Simulation summary

GGA-PBEsol gives YSc5InN7 [Cm, monoclinic] a calculated width of the largest electronic gap close to EF of 0.538 eV and a calculated HOMO-LUMO gap of 0.538 eV.
HSE12s predicts that a Se_I center (site 2 of 4) in CdI3 [C2, monoclinic] (1 out of 36) (remark: doubtful) has a calculated width of the largest electronic gap close to EF of 1.483 eV.
SCAN predicts that a Te_S center in MgSO4 [I-4, tetragonal] (1 out of 4) has a calculated width of the largest electronic gap close to EF of 4.032 eV and a calculated HOMO-LUMO gap of 4.032 eV.
HSE06+D3(BJ) gives VAl2Cl8 [C2/c, monoclinic] a calculated width of the largest electronic gap close to EF of 4.541 eV, a calculated HOMO-LUMO gap of 4.541 eV and a largest local spin magnetic moment μ_spin of 2.632 μB.
DD-RSH-CAM predicts that a Ni_Al center in beta-Al2TiO5 (x_Ni = 8.33%) (remark: doubtful: the result may owe much to the strain of another method's geometry) has a calculated width of the largest electronic gap close to EF of 3.728 eV, a calculated HOMO-LUMO gap of 2.633 eV and a largest local spin magnetic moment μ_spin of 1.487 μB.
In experiments on undoped AgInS2 (chalcopyrite, I-42d), the band gap is 1.87 eV (300 K). DD-RSH-CAM gives a Cu_Ag center in tetragonal AgInS2 (1 out of 8) a calculated width of the largest electronic gap close to EF of 1.832 eV and a calculated HOMO-LUMO gap of 1.832 eV.
HSE06 hybrid DFT gives a Cd_Zn⁰ center (site 4 of 5) in CdZn5S2Se4 [P3m1, trigonal] (periodic cell with 36 atoms) a calculated width of the largest electronic gap close to EF of 2.293 eV and a calculated HOMO-LUMO gap of 2.293 eV.
HSE06 hybrid DFT gives MgPb2Sn2S5 [R3m] a calculated width of the largest electronic gap close to EF of 0.304 eV and a calculated HOMO-LUMO gap of 0.304 eV.
HSE06 hybrid DFT predicts that a Sb_As center (site 1 of 2) in In2Al3PAs4 [I-4m2, tetragonal] (1 out of 12) has a calculated width of the largest electronic gap close to EF of 1.620 eV and a calculated HOMO-LUMO gap of 1.620 eV.
HSE06 hybrid DFT gives a V_Si⁰ center in Han purple (BaCuSi2O6) [I4/mmm, tetragonal] (periodic cell with 40 atoms) a calculated width of the largest electronic gap close to EF of 2.119 eV, a calculated HOMO-LUMO gap of 0.425 eV, a net spin magnetisation per cell of 0.000 μB and a largest local spin magnetic moment μ_spin of 0.014 μB.
Experimentally, undoped MgSe (zincblende, F-43m) has a band gap of 4.0 eV. r2SCAN meta-GGA gives a Sn_Se center in rock-salt MgSe (1 out of 27) a calculated width of the largest electronic gap close to EF of 0.488 eV and a calculated HOMO-LUMO gap of 0.000 eV.
As measured, WMoS4 (alloy, P63/mmc) has a band gap of 1.4 eV (photoluminescence at ambient conditions). HISS+SOC gives WMoS4 [P-6m2, hexagonal] a calculated width of the largest electronic gap close to EF of 1.317 eV and a calculated HOMO-LUMO gap of 1.317 eV.
r2SCAN meta-GGA predicts that HgCoC4N4S4 [C2, monoclinic] has a calculated width of the largest electronic gap close to EF of 1.877 eV and a calculated HOMO-LUMO gap of 1.877 eV.
GW (G0W0 from r2SCAN) predicts that layered LiRhO2 has a calculated width of the largest electronic gap close to EF of 3.002 eV and a calculated HOMO-LUMO gap of 3.002 eV.
vdW-DF3-opt2 predicts that Zn2Si2PAs3 [C2, monoclinic] has a calculated width of the largest electronic gap close to EF of 1.168 eV and a calculated HOMO-LUMO gap of 1.168 eV.
DFT-LDA predicts that Zn3S2Se [P6_3mc, hexagonal] has a calculated width of the largest electronic gap close to EF of 1.360 eV and a calculated HOMO-LUMO gap of 1.360 eV.
DD-r2SCANH predicts that Ge substituting for C (next to 4 Si) in TiSi4C5 [Imm2] (1 in 25) has a calculated width of the largest electronic gap close to EF of 1.540 eV and a calculated HOMO-LUMO gap of 1.540 eV.
HSE06 hybrid DFT gives Rb substituting for Cs in CsCaInBr6 [P312] (1 in 6) a calculated width of the largest electronic gap close to EF of 4.090 eV and a calculated HOMO-LUMO gap of 4.090 eV.
M08-SO predicts that Cu2Ti3O8 [C2/m, monoclinic] (remark: not the ground state) has a calculated width of the largest electronic gap close to EF of 7.234 eV, a calculated HOMO-LUMO gap of 7.234 eV and a largest local spin magnetic moment μ_spin of 0.834 μB.
Measurements on RbLaS2 (R-3m) find a band gap of 3.84 eV (doped, band edge in photoluminescence excitation). LDA (VWN) predicts that RbLaS2 [R-3m] has a calculated width of the largest electronic gap close to EF of 2.467 eV and a calculated HOMO-LUMO gap of 2.467 eV.
r2SCAN meta-GGA gives a V_Pd⁰ center in Rb2PdF3Br [Amm2, orthorhombic] (periodic cell with 28 atoms) a calculated width of the largest electronic gap close to EF of 2.348 eV and a calculated HOMO-LUMO gap of 0.356 eV.
HSE06 hybrid DFT predicts that Bi substituting for W in scheelite-type BaWO4 [I41/a] (1 in 4) has a calculated width of the largest electronic gap close to EF of 2.865 eV, a calculated HOMO-LUMO gap of 0.252 eV, a net spin magnetisation per cell of 1 μB and a largest local spin magnetic moment μ_spin of 0.429 μB.
DD-RSH-CAM predicts that a V_Ir⁰ center (site 2 of 2) in Sc3IrO6 [R-3, rhombohedral] (periodic cell with 40 atoms) (remark: doubtful) has a calculated width of the largest electronic gap close to EF of 2.817 eV.
In the lab, Sn3PO4F3 (R3) shows an optical gap of 4.31 eV (at room temperature, by diffuse reflectance, on a powder). HSE12 predicts that a S_O center (1-fold site) in Sn3PO4F3 [P1, triclinic] (1 out of 12) has a calculated width of the largest electronic gap close to EF of 4.606 eV and a calculated HOMO-LUMO gap of 4.606 eV.